Simulation summary

Ca2BiSbO6 (space group R-3, No. 148) / TPSSh / calculated widest gap near the Fermi level 3.466 eV / calculated gap between filled and empty levels 3.466 eV
LiBaSb (space group P63/mmc, No. 194), Na-on-Li substitution (NaLi), site fraction 1/8 / DD-r²SCANH / calculated widest gap near the Fermi level 1.461 eV / calculated gap between filled and empty levels 1.461 eV
AgPS4 (space group P-1, No. 2) / HSE06+D3(BJ) / calculated widest gap near the Fermi level 1.307 eV / calculated gap between filled and empty levels 1.307 eV
MgCu2SiSe4 (space group Pmn21, No. 31), Cl-on-Se substitution (ClSe) (site 1 of 3), site fraction 1/16 / B3LYP / calculated widest gap near the Fermi level 1.385 eV / calculated gap between filled and empty levels 1.385 eV / net spin moment of the cell 1 μB / largest spin moment on one atom 0.285 μB
hexagonal tungsten(VI) oxide (space group P63/mcm, No. 193), neutral W vacancy defect (VW), 24-atom host supercell / mTASK / calculated widest gap near the Fermi level 1.375 eV / calculated gap between filled and empty levels 1.375 eV; vs measured: undoped WO3 (monoclinic, P21/c): band gap = 2.8 eV
BaHgSnS4 (space group Ama2, No. 40), Bi-on-Sn substitution (BiSn), site fraction 1/4 / r²SCAN+D3(BJ) / calculated widest gap near the Fermi level 1.206 eV / calculated gap between filled and empty levels 0.329 eV; vs measured: undoped BaHgSnS4 (Ama2): band gap = 2.77 eV (powder)
Ti5Pt5Ge3Si2 (space group Imm2, No. 44) / DSH / calculated widest gap near the Fermi level 1.436 eV / calculated gap between filled and empty levels 1.436 eV
MgBeSe2 (space group Cm, No. 8), neutral Se vacancy defect (VSe) (next to 1 Be), 48-atom host supercell / r²SCAN / calculated widest gap near the Fermi level 2.231 eV / calculated gap between filled and empty levels 2.231 eV
Mg2CdZnO4 (space group Pm, No. 6) / HSE06 / calculated widest gap near the Fermi level 2.776 eV / calculated gap between filled and empty levels 2.776 eV
Rb2CdGe (space group Cmcm, No. 63), Sn-on-Ge substitution (SnGe), site fraction 1/8 / HSE03 / calculated widest gap near the Fermi level 0.431 eV / calculated gap between filled and empty levels 0.431 eV
GaAl3N4 (space group Cc, No. 9), As-on-N substitution (AsN) (site 4 of 4), site fraction 1/16 / PBEsol / calculated widest gap near the Fermi level 0.762 eV / calculated gap between filled and empty levels 0.762 eV; vs measured: Al0.75Ga0.25N (alloy, wurtzite, P63mc): band gap = 5.25 eV (film, 300 K, deep-UV photoluminescence)
TiSi3O8 (space group P3), neutral Si interstitial, 36-atom cell / r²SCAN / calculated widest gap near the Fermi level 2.745 eV / calculated gap between filled and empty levels 1.470 eV